Calculated properties

We ran r2SCAN on Mn₃FeIr₂ [No. 38] and found that its ΔH_f is -0.31 eV per atom.
We ran HSE06 on Li2BaMn4N4 [I4/mmm] and found that its calculated band gap is 1.27 eV.
We ran r2SCAN+rVV10 on GaGe [No. 216] (no spin) and found that its ΔH_f is 0.19 eV per atom.
When ScTi₄Al₁₅ [No. 87] is calculated with the RPA on the bulk modulus (on r2SCAN's orbitals), the RPA bulk modulus is 97 GPa.
When Co₆B [No. 57] is calculated with r2SCAN, the magnetization M is 1.39 Bohr magnetons per atom.
When Ca₅Bi₆NiO₁₂Cl₆ [No. 6] is calculated with r2SCAN, the ρ is 5.67 g/cm³, the energy relative to competing phases is 37 meV atom⁻¹ and the cohesive energy is 4.40 eV per atom.
We ran r2SCAN+U on ordered Rb₀.₇₅Na₀.₂₅Fe₃O₅ [No. 196] and found that its maximum on-site magnetic moment is 3.67 μB, its μ_0M is 0.00 T and its ferromagnetic stabilization energy relative to the lowest competing magnetic order is -285 meV per magnetic atom.
When LaAu₂InO₄ [No. 2] is calculated with r2SCAN, the ΔH_f is -1.76 eV per atom.
We ran r2SCAN on LaMnNi₂ [No. 123] and found that its ρ is 6.93 g/cm³, its energy relative to competing phases is 208 meV atom⁻¹, its cohesive energy is 4.19 eV per atom and its D(E_F) is 0.52 per eV per atom.
In experiments on InSb (F-43m), the shear modulus is 22.1 GPa (isotropic average of measured elastic constants). In experiments on InSb (zincblende, F-43m), the Young's modulus is 61.9 GPa (isotropic polycrystal average). When indium monoantimonide [No. 164] is calculated with r2SCAN+rVV10, the shear elastic modulus is 11 GPa and the modulus of elasticity in tension is 29 GPa.
When BaB₃C₂N [No. 38] is calculated with r2SCAN, the mean atomic volume is 13.5 Å3/atom.
When CoRhSbAs₃ [No. 14] (no spin) is calculated with r2SCAN+rVV10, the mean atomic volume is 17.5 Å3/atom.